Computed values

diamond-cubic carbon, diffusion of interstitial sulfur, q = 0
functional: r2SCAN meta-GGA
migration energy Em for 3D transport: 3.99 eV

SrCa₃Ge₂ (Pmc2₁), native strontium interstitial
functional: HSE06 hybrid DFT
remark: further charges may be stable
(2+/+) defect level above the top of the valence band: 0.79 eV
(2+/+) defect level below the bottom of the conduction band: 0.03 eV
(+/0) defect level above the top of the valence band: 0.82 eV
(+/0) defect level below the bottom of the conduction band: 0.00 eV

LaSiP₃ (P2₁/c), germanium replacing phosphorus, on the 4e position, fractional coordinates 0.16, 0.06, 0.46
functional: r²SCAN with HSE06 band edges
spectral width of the emission at T = 300 K (e⁻ capture, initial q = 0): 0.25 eV

CaPd2As2 (I4/mmm), (001) surface, ending in Ca over As
functional: r2SCAN meta-GGA
work function: 2.36 eV

monoclinic ZrO2 (P21/c), La on Zr's site next to La on Zr's site
functional: PBE0
binding energy of the complex for La_{Zr}⁻ + La_{Zr}⁻ → (La_{Zr}–La_{Zr})²⁻ (positive means attraction): -0.05 eV

Cu₂Mg₃Cl₈ (C2/m)
functional: r²SCAN+rVV10
distance between the nearest copper and chlorine atoms: 2.24 Å
distance between the nearest magnesium and chlorine atoms: 2.49 Å

GaAs, Zr migration by the interstitial mechanism, zinc-blende, charge +2, unpaired electrons: 2
functional: RPA+ on r²SCAN's orbitals
remark: The search reached its limit of time before it had tried every likely hop, so a lower path is likelier than usual; If the spin changes on the way, to 0 unpaired electrons, the barrier in r2SCAN could be as low as 1.20 eV; If the spin changes on the way, to 0 unpaired electrons, the barrier in HSE06 could be as low as 1.32 eV
migration energy Em for 3D transport: 1.90 eV

Mn₂Al₃ (P4₁32)
functional: r2SCAN meta-GGA
average volume per atom: 14.0 Å³ per atom

hexagonal lanthanum oxysulfide (P3̄m1)
functional: r2SCAN meta-GGA
formation energy from the elements: -3.46 eV atom⁻¹
measured: formation enthalpy -1724 kJ/mol (powder, average of compiled experimental values)

ScAlTeO₆ (P3̄1c), antimony replacing tellurium
functional: r²SCAN with HSE06 band edges
remark: further charges may be stable
spectral width of the emission at T = 300 K (e⁻ capture, initial q = 0): 0.71 eV

m-lanthanum vanadate, zirconium replacing lanthanum
functional: r²SCAN with HSE06 band edges
remark: further charges may be stable
zero-phonon line (ZPL) for hole capture at q = 0: 3.93 eV
Franck–Condon shift for hole capture at charge 0: 1.08 eV
average phonon energy for hole capture in charge state 0: 76 meV
lower limit of the Huang-Rhys parameter for hole capture at q = 0: 14.2
ΔEb (classical, nonradiative hole capture, q = 0): 1.88 eV
photoluminescence peak energy for radiative recombination of a valence-band hole with the defect in charge state 0: 2.85 eV

wurtzite GaN (P63mc), Ca on Ga's site next to Zn on Ga's site
functional: r2SCAN meta-GGA
ΔE relative to the closest pair (lowest found, q = -2, d = 4.5 Å): -0.20 eV

SrRh2O6 (P-31m), (10-10) surface, ending in half a plane of SrO2 over Rh, from the bulk band edges
functional: r2SCAN meta-GGA
CBM depth below vacuum: 4.88 eV

Sr₃Ga₃Ge₂NbO₁₄ (P321), (101̄0) surface, outermost layer O, subsurface Sr
functional: r2SCAN meta-GGA
E − E_VBM of occupied surface states: 1.02 eV
direction-averaged surface stress (tensile positive): -0.7 N/m

Tb₂Ti₂O₅S₂ (I4/mmm), oxygen-on-sulfur antisite, at the chemical potential limit most favorable to the defect
functional: r²SCAN with HSE06 band edges
formation energy for EF in the middle of the band gap: 0.88 eV

α-aluminum oxide, carbon–fluorine defect pair (C_{Al}–F_{O})
functional: PBE0
remark: C_Al–F_O can rearrange into a lower defect
binding energy of the complex for C_{Al}²⁺ + F_{O}⁺ → (C_{Al}–F_{O})³⁺ (positive means attraction): 0.19 eV
binding energy of the complex for C_{Al}⁺ + F_{O}⁺ → (C_{Al}–F_{O})²⁺ (positive means attraction): 0.55 eV
binding energy of the complex for C_{Al}⁰ + F_{O}⁺ → (C_{Al}–F_{O})⁺ (positive means attraction): 0.92 eV
binding energy of the complex for C_{Al}⁻ + F_{O}⁺ → (C_{Al}–F_{O})⁰ (positive means attraction): 1.23 eV